First-principles data

r2SCAN gives Cr3Ga4 in C2/m a volume of 16 Å³/atom. Experiment gives it a volume of 14.53 Å³/atom (diffraction). r2SCAN gives Na2ZrTeS2 in C2/m a volume of 25 Å³/atom. r2SCAN gives BaCa(SO4)2 in P-3m1 a volume of 16 Å³/atom. r2SCAN gives Cu1 Ni2 Sb1 in Fm-3m, No. 225 a volume of 13 Å³/atom.